Calculated properties

formula	symmetry	system	measured	theory	remark	result
TlCaRhI6	P312	-	-	r2SCAN-L	doubtful	harmonic average of the effective mass of holes over crystal directions 2.709 m_0
Mg3HgS4	P-43m	at 2 GPa	-	PBEsol	-	calculated minimum direct band gap 2.013 eV
Ag$_2$GaBTe$_2$Se$_2$	C2, No. 5	-	-	PBEsol+D3	-	average volume per atom 24 Å3/atom
Cd4HgSe5	I-4	-	-	PBEsol	-	lowest zone-centre optic mode frequency (negative when imaginary) 34.56 cm⁻¹; direction-averaged lattice contribution to the thermal conductivity at room temperature 2.330 W/(m K); lattice thermal conductivity κ$_⊥$ (normal to c) at room temperature 2.392 W/(m K); average lattice thermal conductivity of the isotopically pure crystal at room temperature 2.346 W/(m K)
NaMgIrH$_6$	F$\bar{4}$3m, No. 216	-	-	SCAN	-	harmonic average of the effective mass of holes over crystal directions 0.974 m_0
Zr$_4$CoAg	P4/mmm, No. 123	-	-	r2SCAN	-	net spin moment 0.2 μB per atom
Ca$_3$CoO$_6$	C2/m, No. 12	-	-	r2SCAN	-	calculated bandgap energy 0.0 eV
ZrWSi	P$\bar{6}$2m, No. 189	-	-	r2SCAN+D3(BJ)-ATM+SOC	-	mean density of states in a window of roughly ±0.2 eV centred on E$_F$ 0.855 states/eV per atom
Ge$_7$C	Pmm2, No. 25	-	-	HSE06	-	Hill-averaged shear modulus G$_H$ 65.17 GPa; polycrystalline Young's modulus (Hill) 156.1 GPa; Poisson's ratio (Voigt–Reuss–Hill average) 0.198; estimated Vickers hardness (empirical correlation) 9.841 GPa; speed of sound (longitudinal, polycrystalline) 5.623 km s⁻¹; polycrystalline shear wave velocity 3.452 km s⁻¹
B6P2AsSb3	P3m1	-	-	r2SCAN	-	average volume per atom 15 Å3/atom
Hf$_2$MoCu	P4/mmm, No. 123	-	-	r2SCAN	-	e-ph resistivity at room temperature (I ∥ ab) 26.32 μΩ·cm; 300 K lattice-scattering resistivity along c 26.08 μΩ·cm; total EPC strength λ 0.616; mean free path of electrons at room temperature 3.910 nm
Ba$_3$Lu$_4$O$_9$	R3, No. 146	-	band gap = 5.64 eV (powder, diffuse reflectance)	HSE06	-	calculated minimum direct band gap 4.998 eV
RuRh$_3$Al$_4$	P4/mmm, No. 123	-	-	PBEsol	-	incompressibility 214 GPa
Ba$_2$Y$_2$Zn$_3$Ag$_5$	P1, No. 1	-	-	r2SCAN	-	mean density of states in a window of roughly ±0.4 eV centred on E$_F$ 0.648 states/eV per atom; highest Gamma-point phonon wavenumber of the calculated cell 163.5 cm⁻¹; BaYZn$_4$–BaYAg$_4$ mixing energy (Immm endmembers as reference) -5.427 meV/atom
LiBaScSb$_2$	I$\bar{4}$m2, No. 119	-	-	r2SCAN	-	CBM effective mass 0.38 m_0
In$_8$PAs$_5$Sb$_2$	R3m, No. 160	-	-	HSE06	doubtful: it includes the strain energy of another functional's geometry	heat of formation -0.3 eV per atom
stannite Cu2HgSnSe4	I-42m	-	-	PBEsol	doubtful	direction-averaged lattice contribution to the thermal conductivity at room temperature 2.310 W/(m K); lattice thermal conductivity κ$_⊥$ (normal to c) at room temperature 2.532 W/(m K); c-axis lattice thermal conductivity at room temperature 1.865 W/(m K); average lattice thermal conductivity of the isotopically pure crystal at room temperature 2.325 W/(m K)
LaCeIr$_2$Ga$_6$	Amm2, No. 38	-	-	r2SCAN	-	mean density of states in a window of roughly ±0.4 eV centred on E$_F$ 1.062 states/eV per atom; LaIrGa$_3$–CeIrGa$_3$ mixing energy (I4mm endmembers as reference) 5.479 meV/atom
SrCu2O3	Cmmm	at 5 GPa	SrCu2O3 (Cmmm): a = 3.93 Å (290 K, powder X-ray diffraction, on the paper's own axes)	PBEsol	-	a-axis length 3.875 Å; b 11.37 Å; lattice constant c 3.362 Å; D$_{calc}$ 5.890 g/cm³; mean nearest-neighbour distance 1.989 Å; largest Cu–ligand distance in the first coordination shell 1.938 Å
cubic spinel ZnGa$_2$O$_4$	-	uniaxially strained by +1.5% along [110]	-	LDA	-	calculated bandgap energy 2.4 eV
Sc2TiGeC	P4/mmm	-	-	PBEsol	-	incompressibility 127 GPa
CdCN2	R-3m	+1.5% shear strain between [0001] and [11-20]	-	N12	-	lowest zone-centre optic mode frequency (negative when imaginary) 180.4 cm⁻¹
CaRuPtSi2	I-4m2	-	-	MACE-MPA-0 (machine-learned potential)	-	Hill-averaged shear modulus G$_H$ 57.30 GPa; polycrystalline Young's modulus (Hill) 148.7 GPa; c$_{11}$ 202.2 GPa; c$_{12}$ 84.13 GPa; c$_{13}$ 86.69 GPa; c$_{33}$ 184.9 GPa
HfTiZn	P4/nmm, No. 129	-	-	MS2	-	calculated bandgap energy 0.0 eV
Zn$_4$SiGeO$_8$	F$\bar{4}$3m, No. 216	-	-	rigid-ion Morse (force field)	-	speed of sound (longitudinal, polycrystalline) 7.276 km s⁻¹; polycrystalline shear wave velocity 4.007 km s⁻¹; elastic Debye temperature θ$_D$ 622.8 K
MgCd2ZnTe4	Pmm2	-	-	r2SCAN	-	CBM effective mass 0.13 m_0
Co$_2$NbSi$_2$	I4/mmm, No. 139	-	-	PBEsol	-	mean density of states in a window of roughly ±0.2 eV centred on E$_F$ 0.490 states/eV per atom; Hill-averaged shear modulus G$_H$ 117.4 GPa; polycrystalline Young's modulus (Hill) 299.6 GPa; c$_{11}$ 357.0 GPa; c$_{12}$ 156.9 GPa; c$_{13}$ 147.4 GPa
Ba$_3$GeO$_5$	P$\bar{4}$3m, No. 215	-	-	SevenNet-l3i5 (machine-learned potential)	-	speed of sound (longitudinal, polycrystalline) 4.439 km s⁻¹; polycrystalline shear wave velocity 2.136 km s⁻¹; elastic Debye temperature θ$_D$ 263.4 K
Al$_6$P$_3$As$_2$Sb	P3m1, No. 156	-	-	PBEsol	-	c$_{33}$ 152.3 GPa; c$_{44}$ 30.67 GPa; Poisson's ratio (Voigt–Reuss–Hill average) 0.279; estimated Vickers hardness (empirical correlation) 5.813 GPa; speed of sound (longitudinal, polycrystalline) 6.237 km s⁻¹; polycrystalline shear wave velocity 3.452 km s⁻¹
Sc$_4$HfCu	P4/mmm, No. 123	-	-	HSE06	-	mean density of states in a window of roughly ±0.2 eV centred on E$_F$ 0.737 states/eV per atom
Au$_3$SnSb$_2$	I4/mmm, No. 139	-	-	r2SCAN	-	heat of formation -0.1 eV per atom
BaSrNb$_2$O$_6$	Fm$\bar{3}$m, No. 225	at 7.5 GPa	-	SOGGA	-	average volume per atom 13 Å3/atom